1. BN (boron nitride) (F-43m), +3% equibiaxial strain in (001): PBEsol+D3(BJ) calculated band gap 3.5 eV [experimental value: unstrained BN (zincblende, F-43m): band gap 6.4 eV (300 K)]
2. bcc rubidium, +2.4% equibiaxial strain in (111): DFT (PBEsol) calculated band gap 0.0 eV [experimental value: unstrained Rb (Im-3m): band gap 0 eV (a metal, no gap)]
3. Y2InN3 (P-3m1): GW (G0W0 from PBE) calculated band gap 1.9 eV
4. TiNbAl2 (I-4m2): r2SCAN meta-GGA calculated band gap 0.0 eV
5. Li3Sb (lithium antimonide) (Fm-3m), at 3 GPa: PBE0@PBE calculated band gap 1.9 eV [experimental value: Li3Sb (β, Fm-3m) at ambient pressure: band gap 1.25 eV]
6. SiGeO4 (Cmmm): MS2 calculated band gap 3.4 eV
7. W2RuPt (Pmm2): r2SCAN meta-GGA calculated band gap 0.0 eV
8. AlN (aluminum nitride), under uniaxial strain of +3% in the [1-100] direction: DFT (PBEsol) calculated band gap 3.9 eV [experimental value: unstrained AlN (adamantine, P63mc): band gap 6.2 eV (300 K)]
9. MgO (Fm-3m), +0.8% uniaxial strain along [001]: DFT (PBE) calculated band gap 4.7 eV [experimental value: unstrained MgO (cubic, Fm-3m): band gap 7.5 eV]
10. In2AlPSb2 (I-4m2): PBE+D3(BJ) calculated band gap 0.3 eV
11. In2GaAsSb2 (I-4m2): BLYP calculated band gap 0.0 eV
12. fluorite calcium fluoride: HSE06@PBE calculated band gap 9.5 eV [experimental value: band gap 11.92 eV]
13. rock-salt calcium sulfide (Fm-3m), +1.6% equibiaxial strain in (001): GW (G0W0 from PBE) calculated band gap 4.1 eV [experimental value: unstrained CaS (Fm-3m): band gap 4.4 eV (indirect)]
14. alpha-beryllium sulfate, +1.2% equibiaxial strain in (001): DFT-LDA calculated band gap 7.0 eV
15. half-Heusler ScNiBi: GW (G0W0 from PBE) calculated band gap 0.6 eV
16. LiBC (P63/mmc), at 12 GPa: HSE06@PBE calculated band gap 1.6 eV
17. Ta2VMoC2 (P3m1): DFT (PBEsol) calculated band gap 0.0 eV
18. rock-salt SrS (Fm-3m), +3% biaxial strain in the (111) plane: GW (G0W0 from PBE) calculated band gap 3.9 eV [experimental value: unstrained SrS (face-centred cubic, Fm-3m): band gap 4.3 eV]
19. NaTaN2 (R-3m), -1.6% biaxial strain in the (11-20) plane: HSE06@PBE calculated band gap 2.2 eV
20. TiWRuCu (P4mm): DFT (PBE) calculated band gap 0.0 eV
21. zinc-blende ZnSe (F-43m): DFT (PBE) calculated band gap 1.1 eV [experimental value: band gap 2.7 eV (bulk)]
22. alpha-magnesium hydride, sheared by +2.25% between the [001] and [100] axes: HSE06@PBE calculated band gap 4.8 eV
23. GeSi2 (P3m1): PBE0 calculated band gap 2.0 eV
24. Cs2Sb2Al2O7 (P-3m1): HSE06 hybrid DFT calculated band gap 4.7 eV
25. HfBe (Cmmm): DFT-LDA calculated band gap 0.0 eV
26. L10 AuCu (P4/mmm): PBEsol+D3(BJ) calculated band gap 0.0 eV
27. CdZnTe2 (R3m): HSE06@PBE calculated band gap 1.6 eV
28. LaPd (Cmcm): DFT (PBEsol) calculated band gap 0.0 eV
29. Ta2WN3 (P-62m): AM05 calculated band gap 0.0 eV
30. CaZn2Sb2 (P-3m1), ε_biax = +2% in the (0001) plane, all other strains zero: AM05 calculated band gap 0.0 eV [experimental value: unstrained CaZn2Sb2 (P-3m1): band gap 0.26 eV (polycrystal, thermal gap from the Seebeck maximum)]
31. rock-salt TiN (Fm-3m), -1.2% uniaxial strain along [110]: DFT (PBEsol) calculated band gap 0.0 eV [experimental value: unstrained TiN (rock-salt (B1), Fm-3m): band gap 0 eV (a metal, no gap)]
32. wurtzite cadmium telluride, at 3 GPa: DFT-LDA calculated band gap 0.9 eV [experimental value: CdTe (P63mc): band gap 1.47 eV (film, UV-Vis absorption)]